First-principles data

| compound | space group | case | functional | remark | result | experimental value |
|---|---|---|---|---|---|---|
| CoRuNiAl | P4/nmm | 1 + 1 superlattice | TM | - | magnetic moment per atom 0.49 μ_B/atom | - |
| tetragonal FeRuSi$_4$ | No. 123 | 1:1 superlattice | PBEsol | - | DOS near E$_F$ (about ±0.4 eV) 0.352 states/eV per atom | - |
| orthorhombic MnNbCo$_4$ | No. 51 | 2:2 superlattice | PBEsol | - | magnetic moment per atom 1.06 μ_B/atom | - |
| tetragonal FrCsPtH$_2$ | No. 107 | 1:1 superlattice | r2SCAN+SOC | - | computed E$_{gap}$ 1.27 eV | - |
| tetragonal AuAlZn | No. 129 | 1:1 superlattice | HSE06 | - | computed E$_{gap}$ 0.00 eV | - |
| tetragonal AuInGeSe$_4$ | No. 82 | - | optB88-vdW | - | computed E$_{gap}$ 0.41 eV | - |
| orthorhombic Zr$_2$SnPt | No. 38 | 1:1 superlattice | LDA | - | DOS near E$_F$ (about ±0.4 eV) 0.953 states/eV per atom | - |
| monoclinic TiSnO$_4$ | No. 13 | 1:1 superlattice | PBEsol | - | atomic volume 11.1 Å3/atom | - |
| hexagonal BiInO$_3$ | No. 194 | - | mBJ | - | computed E$_{gap}$ 2.20 eV | - |
| rhombohedral NbVRu$_3$Ge$_2$ | No. 160 | 1:1 superlattice | r²SCAN | - | D$_{calc}$ 9.292 g/cm3; mean nearest-neighbour (NN) spacing 2.548 Å; unit-cell edge length a 4.214 Å; length of lattice vector c 20.65 Å | - |
| anatase-type SnO$_2$ | - | - | GW (G₀W₀@PBE) | - | computed E$_{gap}$ 3.12 eV | SnO2 (phase not stated): band gap = 3.5 eV (before swift heavy ion irradiation) |
| orthorhombic CuAgP$_2$N$_4$ | No. 17 | 2:2 superlattice | PBEsol | doubtful | hole effective mass m$_h$* harmonically averaged over directions 3.002 m_e | - |
| monoclinic BeHgSiGeAs$_4$ | No. 3 | 2:2 superlattice | HSE06 | - | heat of formation -0.14 eV atom⁻¹ | - |
| Ag4SbBi | F-43m | - | PET-OMAD-S (machine-learned potential) | - | heat of formation 0.07 eV atom⁻¹ | - |
| monoclinic ordered Hg$_{0.5}$Zn$_{0.25}$Cd$_{0.25}$S | No. 8 | 1:1 superlattice | Stillinger-Weber (force field) | - | isotropic shear modulus μ (Hill approximation) 26.56 GPa; isotropic Young's modulus in the Voigt–Reuss–Hill (VRH) scheme 70.43 GPa; highest Γ-point phonon frequency of the simulation cell 423.5 cm^-1; ν (Hill average) 0.326; speed of sound (longitudinal, polycrystalline) 4.068 km/s; speed of sound (shear waves, polycrystal) 2.068 km/s | - |
| rock salt ZrN | No. 225 | - | PBEsol | - | DOS near E$_F$ (about ±0.4 eV) 0.322 states/eV per atom; isotropic shear modulus μ (Hill approximation) 157.9 GPa; isotropic Young's modulus in the Voigt–Reuss–Hill (VRH) scheme 396.5 GPa; elastic tensor component C$_{11}$ 583.5 GPa; elastic tensor component C$_{12}$ 113.5 GPa; elastic tensor component C$_{44}$ 120.4 GPa | shear modulus = 153 GPa (rock salt, average shear modulus), Young's modulus = 500 GPa (cubic), C11 = 471 GPa (rock salt), C12 = 88 GPa (rock salt), C44 = 138 GPa (295 K, neutron scattering) |
| LaFI2 | - | sheet, two layers, parallel, I over I | rev-vdW-DF2 | - | CBM depth below vacuum 4.01 eV | - |
| TmPdSb | F-43m | - | PBEsol+U | doubtful: the run may have ended in a false, metastable or unconverged electronic or spin state | magnetic moment per atom 0.54 μ_B/atom | - |
| orthorhombic MgIr$_2$Sn$_2$ | No. 59 | - | r²SCAN | - | atomic volume 18.8 Å3/atom | - |
| Y2Fe2In | Cmmm | - | HSE06 | - | heat of formation 0.33 eV atom⁻¹ | - |
| CrSCl | - | 2D sheet, parallel-stacked bilayer, Cl on top of Cl | TM | doubtful | E$_{vac}$ − E$_{VBM}$ 6.58 eV | - |
| cubic MoMnCoGa | No. 216 | - | r²SCAN | doubtful | atomic volume 13.2 Å3/atom | - |
| tetragonal Sc$_4$FeCo | No. 97 | - | HSE06 | - | heat of formation 0.15 eV atom⁻¹ | - |
| TiTaRe4 | F-43m | - | PET-OMAD-S (machine-learned potential) | - | heat of formation -0.14 eV atom⁻¹ | - |